Calculated properties

When Zr2FeIn (P4/mmm) is calculated with HSE06 (remark: doubtful: it relaxed to a cell whose proportions differ from the given one's by over 8%), the formation energy is -0.2 eV per atom. When Y2Hf2RuIr3 (I4mm) is calculated with PBEsol, the formation energy is -0.8 eV per atom. When RuBiSe (P21/c) is calculated with PBEsol, the formation energy is -0.3 eV per atom. We ran r²SCAN+rVV10 on Y3Ru2Au (P4/mmm) and found that its formation energy is -0.6 eV per atom. We ran r²SCAN on Y2Rh3Al (R-3m) and found that its formation energy is -1.0 eV per atom. When Ba2OBrI (C2/m) is calculated with SevenNet-l3i5 (machine-learned potential), the formation energy is -2.4 eV per atom. We ran r²SCAN on Y4Ga2N (I4/mmm) and found that its formation energy is -1.0 eV per atom. When Zr3Pd5AuAl3 (Imm2) is calculated with PET-OMAD-S (machine-learned potential), the formation energy is -0.8 eV per atom. When Hf4Pt4ZnHg3 (P-1) is calculated with PBEsol, the formation energy is -0.7 eV per atom. We ran LDA on Cd4S2SeTe (I-42m) and found that its formation energy is -0.5 eV per atom. We ran PBEsol on cesium tribromide (CsBr3) (R-3m) and found that its formation energy is -1.1 eV per atom. Experimentally, CsBr3 (Pnma) has a formation enthalpy of -432.6 kJ/mol (298.15 K, National Bureau of Standards evaluation of measurements). We ran r²SCAN on Cs3KBeBi2 (R3m) and found that its formation energy is -0.4 eV per atom.